First-principles data

KNaZnO2 [C2/c], (001) slab, 8.9 Å film | r²SCAN+D4 | conduction band minimum below the vacuum level: 1.62 eV
LaAgSeTe [R-3m], (11-20) slab, 7.1 Å film | HISS | computed E_g: 2.29 eV
Mg4In2N [I41/amd], neutral missing Mg atom (11-fold site), 28-atom cell | r2SCAN | average outward displacement of the defect's nearest neighbors: 0.159 Å | largest displacement of a host atom: 0.159 Å
ThIr2Ge2 [P4/nmm] | r²SCAN+SOC | density of states within about 0.4 eV of the Fermi energy: 0.473 states/eV per atom
InBiTe2 [R3m], (11-20) slab, 8.8 Å film | HISS | IP: 4.88 eV
BaAgP [P63/mmc], (11-20) slab, 6.6 Å film | PBEsol | conduction band minimum below the vacuum level: 3.47 eV
AgCu2PS4 [Pmn21], Cu-site Pd, 25% Pd | r2SCAN | lattice parameter a: 7.673 Å | lattice parameter b: 6.334 Å | lattice parameter c: 6.169 Å | average bond length at the dopant site (4 nearest neighbors): 2.471 Å | volumetric strain based on volume per atom: 1.308 %
Co(dca)2 (CoC4N6) [Pnnm], N-site S (next to 1 C), 1 in 24 | EV93 | net spin magnetic moment per cell: 4.989 Bohr magnetons | maximum site-projected spin moment: 1.568 Bohr magnetons
ScIrCoGa [F-43m], (110) slab, 12.9 Å film | LDA | computed E_g: 0.00 eV
K2CuVS4 [Fddd], P substituting for S, 1 in 16 | HSE06 | energy of substitution: 2.34 eV
ordered Zr0.5Ti0.5Te3 [P-1] | LDA | density of states within about 0.4 eV of the Fermi energy: 0.371 states/eV per atom
Ge2Se3 [R-3m] | LDA | density of states within about 0.4 eV of the Fermi energy: 0.454 states/eV per atom
Pt8PdAl2 [C2/m] | PBEsol | wavenumber of the lowest-lying optical phonon at the Brillouin zone centre (negative if imaginary): 71.89 cm-1
Bi2InSe4Cl [C2/m], neutral missing Bi atom, 24-atom cell | HSE06 | computed HOMO-LUMO gap: 0.000 eV
PtPd12In3 [P4/mmm], neutral Pd vacancy (site 5 of 5), 32-atom cell, from the pure elements | r²SCAN+D3(BJ)-ATM+SOC (remark: doubtful: it includes the strain energy of another functional's geometry) | E_f: 1.23 eV
ordered Sc2As0.5Sb0.5Bi [P2/m], Sb-site Te, 1 in 4 | r²SCAN+SOC | density of states within about 0.4 eV of the Fermi energy: 0.260 states/eV per atom
In2Ti2O7 [C2/m] | r2SCAN | ΔH_f: -2.65 eV/atom
Ru3RhCo3 [R3m], (11-20) slab, 5.2 Å film | vdW-DF2 | density of states within about 0.2 eV of the Fermi energy: 1.558 states/eV per atom | spin polarization P close to the Fermi level: -1.64 % | maximum site-projected spin moment: 1.744 Bohr magnetons
Sc4CuAu3Ga4 [Pm] | PET-MAD-S 1.6 (machine-learned potential) | arithmetic mean of the Voigt and Reuss shear moduli: 38.99 GPa | Hill Young's modulus E_H: 103.0 GPa | highest Γ-point phonon frequency of the simulation cell: 250.1 cm-1 | E_mix (ref. ScCuGa and ScAuGa, both Pnma): 3.08 meV atom⁻¹ | Poisson's ratio ν_H in the Hill approximation: 0.320 | polycrystalline longitudinal sound velocity: 4.129 km s⁻¹
Fr2Te3 [Cc], Te-site As (5-fold site), 1 in 18 | DD-RSH-CAM | net spin magnetic moment per cell: 1 Bohr magnetons | maximum site-projected spin moment: 0.273 Bohr magnetons
Ru2Ni2Cu [I4/mmm] | r2SCAN | lattice parameter a: 2.612 Å | lattice parameter c: 17.50 Å | D_calc: 10.66 g cm⁻³ | average nearest-neighbor distance: 2.514 Å | smallest interatomic separation: 2.485 Å
Li2CdGeS4 [Pmn21], (110) surface, 10.2 Å film | PBEsol | surface energy γ: 0.32 J m-2
Ba2AuGa3Al4 [P-4m2], neutral Al-on-Ga antisite defect (4-fold site), 30-atom cell | HSE06 | density of states within about 0.4 eV of the Fermi energy: 0.294 states/eV per atom
ZnSiSb2 [I-42d] | MS1 (remark: doubtful: it includes the strain energy of another functional's geometry) | ΔH_f: 0.07 eV/atom
RbSrCl2Br [P4/mbm], (100) surface, 7.6 Å film | PBEsol | surface energy γ: 0.22 J m-2
LaSc2Ni [P4/mmm] | mBEEF (remark: doubtful: it includes the strain energy of another functional's geometry) | ΔH_f: -0.22 eV/atom
YRuZn4 [F-43m], neutral Y-on-Zn antisite defect, 24-atom cell, from the pure elements | MACE-MPA-0 (machine-learned potential) | E_f: 2.42 eV
Ba2Ag2CoO2Se2 [I4/mmm], (100) surface, 4.0 Å film | HSE06 (remark: doubtful) | computed E_g: 0.34 eV [experiment: bulk Ba2Ag2CoO2Se2 (I4/mmm): band gap = 1.49 eV (optical)]
TiNbW2N4 [Amm2], N-site F (next to 2 Nb, 1 Ti and 3 W), 1 in 12 | OFR2 (remark: doubtful: it includes the strain energy of another functional's geometry) | energy of substitution: 2.32 eV
Sn4PtS9Se [Cm] | HSE06+D3 | lattice parameter a: 22.25 Å | lattice parameter b: 3.644 Å | lattice parameter c: 8.730 Å | lattice angle β of the conventional cell: 103.8 degrees
perovskite caesium calcium hydride, neutral missing Ca atom, 40-atom cell | r²SCAN+D4 | net spin magnetic moment per cell: 2 Bohr magnetons | maximum site-projected spin moment: 0.128 Bohr magnetons
SrPdZnSn2 [P4/nmm], (100) slab, 6.8 Å film | HSE06 | workfunction: 3.87 eV